formula, symmetry, functional, remark, calculated E_g [eV], expt.
Ba₆Hf₅TiO₁₈, C2/m, DD-r2SCANH with spin-orbit coupling, -, 5.04, -
MnVO₄, C2/m, r2SCAN+U, -, 1.39, -
ZnAl₂S₄, I4̄, HSE06, -, 4.30, ZnAl2S4 (layered hexagonal): band gap = 4.36 eV
Tl₄RaSe₇, Pc, HSE06, -, 1.07, -
Li₁₆Cu₅Al₁₁, F4̄3m, PBEsol, -, 0.00, -
Be₂(BO₃)(OH)·H₂O, P1, HSE06, -, 7.43, -
Ag2ZnTiSe4, I-42m, HSE06, -, 1.36, -
ZnBe₃Te₄, P4̄3m, DD-r2SCANH with spin-orbit coupling, -, 2.70, -
LiTiPtGa, I4̄m2, HSE06, -, 0.00, -
Zn₄Al₂Te₅, I4₁/amd, HSE06, -, 0.36, -
CaZr₂N₃, C2/m, r2SCAN, -, 0.00, -
Zn₃Si₂O₇, P2₁, an optimally tuned hybrid with spin-orbit coupling, -, 6.65, -
ZnAs₂, Pna2₁, r2SCANh, -, 1.75, "ZnAs2 (monoclinic, P21/c): band gap = 1.05 eV (exciton optical spectroscopy)"
PbNiO₃, R3̄, r2SCAN+U, -, 0.34, -
ZnTiO₃, P2₁/c, r2SCANh, -, 4.16, ZnTiO3 (R-3): band gap = 3.1 eV
Be2GeO4, Pnnm, HSE06, -, 5.95, -
RbMgBO₃, P2₁3, HSE06, -, 6.19, -
Sc₃Ta₃Au₄, P4/mmm, PBEsol, -, 0.00, -
Li₃Sm₃Te₂O₁₂, Ia3̄d, HSE06, 4f levels left out, 5.46, -
K3NaMg2Si2O8, Pca21, HSE06, -, 5.94, -
LaGa(BO₃)₂, R3̄, HSE06, -, 6.74, -
Li₃UF₆, C2/m, r2SCAN+U, -, 2.31, -
Ba₂PtTiO₆, Fm3̄m, HSE06, -, 2.48, -
wurtzite BeTe, -, HSE06, -, 2.90, BeTe (F-43m): band gap = 2.8 eV (indirect)